B2 cesium bromide (110), thickness t = 9.0 Å / PBEsol / IP: 5.19 eV [expt.: CsBr (Pm-3m): ionisation energy = 7.29 eV (photoelectric threshold)]
trigonal ZrAsBr in P3m1, #156, freestanding sheet, 3L / HSE06@PBE (remark: doubtful: differences from other cells or methods may come from unequal k-meshes, smearings or other settings) / IP: 6.31 eV
AlP, sheet / SCAN / IP: 5.56 eV
wurtzite indium nitride (11-20) in P6₃mc, #186, thickness t = 7.2 Å / HSEsol / IP: 6.01 eV
monoclinic CdMgCl₄ in C2/m, #12, freestanding sheet, 1 monolayer / r2SCAN / IP: 8.30 eV
orthorhombic ZnSiN2 in Pna21, (010) surface, 12.6 Å film / HSE06@PBE / IP: 7.07 eV
monoclinic titanium trisulfide (TiS₃) in P2₁/m, #11, freestanding sheet, 2L / PBE+D3(BJ) / IP: 5.38 eV
Al₂TeSe, freestanding sheet / optB86b-vdW (remark: doubtful) / IP: 5.49 eV
TiSeS, freestanding sheet / PBEsol / IP: 6.10 eV
rock-salt sodium bromide (110), thickness t = 16.7 Å / PBEsol / IP: 5.96 eV
CdTeMoO6 in P-421m, sheet, 2 layers / PBEsol / IP: 7.93 eV
monoclinic Al₂GaInN₄ (010) in Cm, #8, thickness t = 8.1 Å / PBE+D3(BJ) / IP: 5.47 eV
monoclinic Sn₂S₃Se in Cm, #8, freestanding sheet, 1 monolayer / LDA (remark: doubtful) / IP: 6.57 eV
rhombohedral Ba₂OS (11-20) in R-3m, #166, thickness t = 4.1 Å / PBEsol / IP: 3.85 eV
monoclinic GaInAs₂ (010) in Cm, #8, thickness t = 10.4 Å / PBE / IP: 4.82 eV
orthorhombic Cd₃S₂Se (100) in Imm2, #44, thickness t = 8.4 Å / HSE06 / IP: 6.51 eV
aluminum nitride (AlN), (110)-oriented film, ca. 11 Å thick, outermost aluminum exchanged for scandium / PW91 / IP: 3.46 eV
trigonal Zn₃MgO₄ (11-20) in P3m1, #156, thickness t = 4.9 Å / HSE06@PBE / IP: 7.31 eV
titanium dioxide-II (001), thickness t = 4.9 Å / SCAN / IP: 7.37 eV [expt.: TiO2 (P42/mnm): ionisation energy = 7.36 eV (single crystal, (001) face, photoelectron spectroscopy)]
2H-zinc sulphide (10-10), thickness t = 13.0 Å / HSE06 / IP: 6.56 eV [expt.: ZnS (phase not stated): ionisation energy = 7.5 eV]
boron phosphide (BP), O_P in a sheet, site fraction 1/16 / r2SCAN / IP: 4.25 eV
zinc-blende SiGe in F-43m, (110) surface, 5.9 Å film, hydrogen-capped / r²SCAN+rVV10 / IP: 4.86 eV
LiSi2N3 in Cmc21, (110) surface, 9.2 Å film / HSE06@PBE / IP: 6.42 eV
SbPbAsO6 in P312, (11-20) surface, 7.8 Å film / r2SCAN / IP: 7.49 eV